First-principles data

## ordered GaTe0.25Se0.25S0.5 (P3m1)
optB88-vdW results
volume: 25 A^3/atom

## C2HfSi (P-4m2)
GGA-PBE results
volume: 13 A^3/atom

## cubic perovskite STO, +2% biaxial strain parallel to (001)
GGA-PBEsol results
remark: without LO-TO splitting
highest optical phonon frequency at Γ: 534 cm⁻¹
experiment: unstrained SrTiO3 (cubic perovskite, Pm-3m): highest zone-centre phonon = 546.1 cm⁻¹ (single crystal, 300 K, FTIR reflectivity)

## MoNb3S2Se6 (P3m1)
LDA results
remark: doubtful: it includes the strain energy of another functional's geometry
formation enthalpy: -0.9 eV atom⁻¹

## C8Si7Zr (P3m1)
PET-OMat-S (machine-learned potential) results
C11: 415.7 GPa
C12: 89.46 GPa
C13: 59.26 GPa
C33: 465.9 GPa
C44: -90.00 GPa

## NiW6Zn (Pm-3)
PET-OMat-S (machine-learned potential) results
GH: 85.88 GPa
Hill Young's modulus EH: 231.3 GPa
C11: 453.1 GPa
C12: 151.3 GPa
C44: 57.79 GPa

## B2CrNa3O6 (P2_1/c)
PBE+U results
magnetization M: 0.2 μB/atom

## cesium peroxide (CsO) (P-62m)
PET-OMat-S (machine-learned potential) results
volume: 27 A^3/atom
experiment: CsO (Immm): volume = 26.11 Å³/atom (diffraction)